First-principles data

matlockite-type BaFI [P4/nmm], +1.6% uniaxial strain along [100], other dimensions held; HSE06@PBE; theoretical band gap 4.85 eV
orthorhombic GeSi5 [Imm2, No. 44], at 6 GPa; PBE+SOC; theoretical band gap 0.41 eV
tetragonal VNbMo2O10 [P4mm, No. 99], +3.6% shear strain between [001] and [100]; r²SCAN; theoretical band gap 0.00 eV
HfSiO4 [I-4m2]; HSE06@PBE; theoretical band gap 5.78 eV; vs experimental value: HfSiO4 (amorphous): band gap 6.0 eV
orthorhombic Fe7Co [Immm, No. 71], +1% biaxial strain in the (001) plane; GGA-PBEsol; theoretical band gap 0.00 eV
tetragonal In2AsSb [P-4m2, No. 115]; SCAN; theoretical band gap 0.00 eV; vs experimental value: InAs0.50Sb0.50 (alloy, zinc blende, F-43m): band gap 0.11 eV (film, 5 K, magneto-infrared transmission)
Cd3Ga2SnO8 [Cm], +2% biaxial strain in the (100) plane; PBE0@PBE; theoretical band gap 2.53 eV
monoclinic TaNb3Se8 [P2/m, No. 10], -0.75% uniaxial strain along [100]; GGA-PBE; theoretical band gap 0.00 eV
antifluorite Rb2S [Fm-3m], -3% biaxial strain in the (001) plane; HSE06@PBE; theoretical band gap 2.96 eV
trigonal Cs3Cl2Br [P-3m1, No. 164]; PBE0@PBE; theoretical band gap 6.69 eV
cubic Ba2LaNbO6 [Fm-3m, No. 225]; GGA-PBEsol; theoretical band gap 3.03 eV
Sc2Ge2O5 [P-3m1]; HSEsol; theoretical band gap 1.67 eV
orthorhombic LaTaSe4 [Cmc21, No. 36], at 0.5 GPa; r²SCAN; theoretical band gap 0.29 eV
cubic Mg3Cd [Pm-3m, No. 221]; SCAN; theoretical band gap 0.00 eV
rocksalt ZnO, -3% biaxial strain in the (110) plane, other dimensions held; r²SCAN; theoretical band gap 1.59 eV; vs experimental value: unstrained ZnO (hexagonal): band gap 3.3 eV (298 K, direct, approximate)
rhombohedral AlGaF6 [R-3, No. 148]; revTPSS; theoretical band gap 6.03 eV